CaZn2P2 (P-3m1): theory against experiment

Volume. In the lab it is 19.31 Å³/atom (diffraction). Calculations give 19 Å³/atom with DFT-r2SCAN, 18.28 Å³/atom with HSE06+D3, 19.24 Å³/atom with PBE0, 18.69 Å³/atom with HSEsol, 18.58 Å³/atom with MACE-MPA-0+D3(BJ) (machine-learned potential), 18.83 Å³/atom with MS2, 17.8 Å³/atom with PBEsol+D3(BJ), 19.1 Å³/atom with r2SCAN0, 18.45 Å³/atom with PBE+D3, 19.23 Å³/atom with optB88-vdW, 19.28 Å³/atom with DFT-HSE06, 18.53 Å³/atom with DFT-PBEsol, 18.62 Å³/atom with r2SCAN+D3 and 19.35 Å³/atom with DFT-PBE.

Lattice thermal conductivity at 300 K. In the lab it is 3.3 W/(m K) (thermal conductivity, 295 K, experimental lattice thermal conductivity). Calculations give 6.55 W/(m K) with Boltzmann equation in PET-MAD, on a structure that the potential relaxed and DFT didn't, by the Boltzmann equation in a learned potential, 6.42 W/(m K) with PET-MAD-S 1.6 (machine-learned potential), 6.3 W/(m K) with DFT-r2SCAN, 6.831 W/(m K) with DFT-PBEsol, 4.917 W/(m K) with PET-OMat-S (machine-learned potential), 5.665 W/(m K) with PET-OMAD-S (machine-learned potential), 6.33 W/(m K) with Boltzmann equation in r2SCAN, 7.09 W/(m K) with Boltzmann equation in r2SCAN+rVV10 and 7.395 W/(m K) with PET-MAD-S 1.6+D3(BJ) (machine-learned potential).

Lattice constant c. In the lab it is 6.836 Å (diffraction). Calculations give 6.78 Å with r2SCAN+rVV10, 6.783 Å with SCAN, 6.824 Å with DFT-HSE06, 7.016 Å with vdW-DF2, 6.643 Å with DFT (LDA), 6.82 Å with PBE0, 6.818 Å with DFT-r2SCAN, 6.864 Å with BEEF-vdW, 6.733 Å with DFT-PBEsol, 6.836 Å with DFT-PBE, 6.789 Å with r2SCAN-L, 6.723 Å with AM05, 6.73 Å with vdW-DF-cx and 6.768 Å with revTPSS.

Lattice constant a. Experiment gives 4.038 Å (diffraction). Calculations give 4.055 Å with rVV10, 4.086 Å with RPBE, 4.038 Å with optB88-vdW, 4.036 Å with PBE0, 3.989 Å with r2SCAN+D3, 4.006 Å with revTPSS, 4.004 Å with MS2, 3.939 Å with DFT (LDA), 4.013 Å with DFT-r2SCAN, 4.042 Å with DFT-PBE, 4.037 Å with DFT-HSE06, 3.986 Å with AM05, 3.986 Å with DFT-PBEsol and 4.012 Å with vdW-DF3-opt2.